Calculated properties

Crystal	Space group	System	Functional	Remark	Result	measured
hexagonal-diamond Ge	P63/mmc	-	PET-OMAD-S (machine-learned potential)	-	cell volume per atom 23 Å3/atom	Ge (Fd-3m): volume = 22.64 Å³/atom (298 K, diffraction)
Rh3Ge	Pm-3m	-	PET-OMat-S (machine-learned potential)	-	cell volume per atom 14 Å3/atom	-
orthorhombic GaInPSb	Pmm2	-1% equibiaxial strain in (001)	PET-OMAD-S (machine-learned potential)	-	lowest optical phonon frequency at Γ (imaginary shown as negative) 54.18 cm⁻¹	-
cubic NaCu2	Fd-3m	-	PBEsol	-	cell volume per atom 15 Å3/atom	-
D0c Pt3Al	-	-	PET-OMat-S (machine-learned potential)	-	ΔHf -0.7 eV atom⁻¹	Pt3Al (P4/mbm): formation enthalpy = -280 kJ/mol (quoted from the de Boer 1988 and Pretorius 1991 compilations)
trigonal Sc3B5N8	P3m1	-	PBE+D3(BJ)	-	cell volume per atom 10 Å3/atom	-
tetragonal Cd4HgSe5	I-4	-	PBEsol	-	cell volume per atom 28 Å3/atom	-
MgMn6Sn6	P6/mmm	-	PBE	-	net magnetization 1.1 μB/atom	-
cubic BaSrCrBiO6	F-43m	-	PBE	-	ΔHf -2.0 eV atom⁻¹	-
L11 PtCo	R-3m	-	EAM (force field)	-	cell volume per atom 13 Å3/atom	PtCo (P4/mmm): volume = 13.34 Å³/atom (diffraction)
tetragonal ScCuCr2S4	P4/mmm	under 2.5 GPa pressure	PBE	-	net magnetization 0.0 μB/atom	-
tetragonal Cu2ZnZrSe4	I-42m	-	r2SCAN	-	calculated band gap 1.0 eV	-
vacancy-ordered double perovskite Rb2WCl6	Fm-3m	-	r2SCAN	-	cell volume per atom 28 Å3/atom	volume = 27.42 Å³/atom (293 K, diffraction)
tetragonal Mn2SSe	P4mm	-	LDA	-	electronic DOS in a window of about ±0.2 eV centered on the Fermi energy 0.721 states/eV per atom; average band velocity magnitude at EF 2.491 10⁵ m/s; electron spin polarization in an energy window around EF -5.98 %; maximum local spin moment 1.265 μB	-
PtSe2	-	sheet, -1.2% uniaxial strain in its plane, at right angles to a shortest lattice vector	PBEsol	-	hole effective mass mh* harmonically averaged over directions 2.212 m₀; strain energy 1.240 meV atom⁻¹; in-plane uniaxial stress (+ tensile, − compressive) -0.818 N/m	-
hexagonal LiCo2Tl	P63/mmc	-	SevenNet-l3i5 (machine-learned potential)	-	lowest optical phonon frequency at Γ (imaginary shown as negative) 36.13 cm⁻¹	-
monoclinic Pb8S7Se	P2/m	-0.75% equibiaxial strain in (001)	MACE-MPA-0 (machine-learned potential)	-	strain energy 0.646 meV atom⁻¹; mean in-plane stress σ∥ (positive = tensile) -0.501 GPa	-
monoclinic CaZrCo4Si4	C2/m	ε_[010] = -2.25%, uniaxial	LDA	doubtful: the average over energy may be far from the value at the Fermi level itself, and can even change the other way	electronic DOS in a window of about ±0.2 eV centered on the Fermi energy 0.551 states/eV per atom	-
CaZrPd4Bi2	R-3m	+0.5% biaxial strain in the (0001) plane	PBEsol	-	ε⊥ (normal to the (0001) plane) -0.540 %	-
trigonal CdZnSeTe	P3m1	ε_[11-20] = +1.6%, uniaxial	PBEsol	-	lowest optical phonon frequency at Γ (imaginary shown as negative) 36.82 cm⁻¹	-
CdZnCl4	-	nanosheet, biaxially strained in plane by +2.4%	LDA	without LO-TO splitting	ω_max(Γ) 253 cm⁻¹	-
orthorhombic SnSi7	Amm2	-	GLLB-SC	-	calculated direct gap Eg,dir 0.628 eV	-
monoclinic W2Mo2Se7Te	Cm	-0.75% equibiaxial strain in (100)	r2SCAN+rVV10	-	maximum distance from Se to its first-shell neighbors 2.535 Å; ε⊥ (normal to the (100) plane) 0.375 %	-
AsTaF8	Cmmm	at 1.5 GPa	vdW-DF-cx	-	calculated direct gap Eg,dir 2.756 eV	-
trigonal CdSnP2	P3m1	ε_[11-20] = +1.5%, uniaxial	PBE+D3(BJ)	-	electronic DOS in a window of about ±0.2 eV centered on the Fermi energy 0.144 states/eV per atom	-
orthorhombic PbSi2N4	Imma	-	GFN1-xTB (tight binding)	-	lowest optical phonon frequency at Γ (imaginary shown as negative) 82.09 cm⁻¹	-
monoclinic Co11CuO16	P2/m	-	r2SCAN	-	calculated E_CBM − E_VBM over the mesh k-points only (may exceed the true Eg, taken as 0 if below 0.1 eV) 0.15 eV	-
orthorhombic ZrTiPb2	Pmma	-	LDA	-	maximum distance from Ti to its first-shell neighbors 3.306 Å	-
FeNiSSe	Pmm2	-1% biaxial strain in the (001) plane	LDA	-	electronic DOS in a window of about ±0.4 eV centered on the Fermi energy 0.730 states/eV per atom; maximum local spin moment 2.220 μB	-
SnTiSe3Te	-	nanosheet	PBE	-	electronic DOS in a window of about ±0.2 eV centered on the Fermi energy 0.273 states/eV per atom	-
cubic Mg3ZnO4	Pm-3m	-	RPBE	-	compression modulus 144 GPa	-
rhombohedral PtCoNi2Si8	R3m	under 6 GPa pressure	PW91	-	electronic DOS in a window of about ±0.4 eV centered on the Fermi energy 0.227 states/eV per atom	-